First-principles data

When F(i)^× in MoLi2OF5 (Cm) (27-site supercell) is calculated with revM11, the computed electronic gap between occupied and empty levels is 9.042 eV, the total magnetic moment per cell is 2 Bohr magnetons and the maximum site-projected spin moment is 0.951 Bohr magnetons. When Cu2NiCo (C2/m) is calculated with r2SCAN, the Ni–neighbour distance averaged over the 12 closest atoms is 2.513 Å and the Co–neighbour distance averaged over the 12 closest atoms is 2.508 Å. We ran PBEsol+DMFT on Pt3VSe5Te3 (P3m1) and found that its largest paramagnetic-state d-shell local moment at long times is 2.065 Bohr magnetons and its largest instantaneous d-electron local moment is 2.547 Bohr magnetons. We ran r2SCAN on N(O) in ilmenite nickel titanium oxide (substituted fraction x = 1/24) (remark: not the ground state) and found that its substitution energy is 4.5 eV. When Pd2NiPt3Ca3Ge6 (F222) is calculated with HSE06 (remark: doubtful: it includes the strain energy of another functional's geometry), the ΔH_f is -0.8 eV/atom. We ran MACE-MPA-0 (machine-learned potential) on the (010) surface of InAl4As3Sb2 (Imm2) (8.4 Å film) and found that its specific surface energy is 0.5 J/m^2. We ran PBEsol on B(i)^× in Rh2BaB2 (I4/mmm) (pure-element reservoirs, 25-atom supercell) and found that its ΔE_f is 1.0 eV. We ran HSE06 on a Zn2Hg2STe3(0 1 0) slab (Cm) (4.3 Å slab) and found that its average nearest-neighbour interatomic distance is 2.486 Å, its distance between the top and bottom atomic planes of the slab is 3.430 Å and its minimum nearest-neighbour distance is 2.268 Å. When a TmNaS2O8(0 1 0) slab (P21/m) (3.4 Å slab) is calculated with PBEsol, the maximum site-projected spin moment is 1.730 Bohr magnetons. When Ga substituting for Si (site 2 of 3) in Si7CGe6 (R3) (1 in 14) is calculated with mBJ, the computed largest spacing between adjacent energy levels near the Fermi level is 1.013 eV and the computed electronic gap between occupied and empty levels is 0.000 eV. We ran r2SCAN on V(Ti)^× (next to 6 N) in GaTi3CN (P-3m1) (48-site supercell) and found that its density of states within about 0.4 eV of the Fermi energy is 0.347 states/eV per atom. When Al4Ni2TaTi (Pmm2) is calculated with LDA, the computed bandgap energy is 0.0 eV. We ran PBEsol+SOC on Co2TmB2C (I4/mmm) and found that its net spin moment is 0.3 μB/atom. In the lab, Co2TmB2C (phase not stated) shows a saturation moment per atom of 0.75 μB (0.65 K, at 15 T). We ran PBEsol+DMFT on Fe6Ga2N (P4/mmm) and found that its largest paramagnetic-state d-shell local moment at long times is 1.901 Bohr magnetons and its largest instantaneous d-electron local moment is 2.392 Bohr magnetons. We ran MACE-MPA-0+D3(BJ) (machine-learned potential) on V(Bi)^× (site 1 of 4) in Bi4Sb2Se3Te6 (P3m1) (pure-element reservoirs, 45-atom supercell) and found that its ΔE_f is 1.7 eV. We ran PBEsol on a lanthanum dititanate(1 1 0) slab (C2/m) (17.3 Å slab) and found that its E_vac − E_VBM is 6.2 eV. When Na(Li) in lithium triniobate (Cm) (substituted fraction x = 1/4) is calculated with DD-RSH-CAM, the computed largest spacing between adjacent energy levels near the Fermi level is 5.023 eV and the computed electronic gap between occupied and empty levels is 5.023 eV. When undoped LiNb3O8 (P21/c) is measured, the band gap is 3.71 eV (powder, diffuse reflectance). When CoSmSb2 (P4/nmm) is calculated with r2SCAN, the density of states within about 0.4 eV of the Fermi energy is 1.224 states/eV per atom, the electron spin polarization in an energy window around E_F is 45.07 % and the maximum site-projected spin moment is 5.600 Bohr magnetons. We ran LDA on IrRb2O2F4 (C2/m) and found that its net spin moment is 0.1 μB/atom. We ran PBEsol on K2AsOF5 (I4mm) and found that its electron effective mass m* is 0.85 m_e. We ran SevenNet-0 (machine-learned potential) on SrZnOTe (P63mc) and found that its frequency of the lowest Γ-point optical mode (negative values denote imaginary frequencies) is 39.75 cm^-1. We ran PBEsol on Zn8BS9 (Cm) (two dopants in close proximity) and found that its computed largest spacing between adjacent energy levels near the Fermi level is 2.051 eV and its computed electronic gap between occupied and empty levels is 0.000 eV. We ran HSE06 on ScAgAl (P-62c) and found that its computed bandgap energy is 0.0 eV. When a Ga2CuAsTe2(1 0 0) slab (I-4m2) (8.3 Å slab) is calculated with PBEsol, the E_vac − E_VBM is 4.1 eV.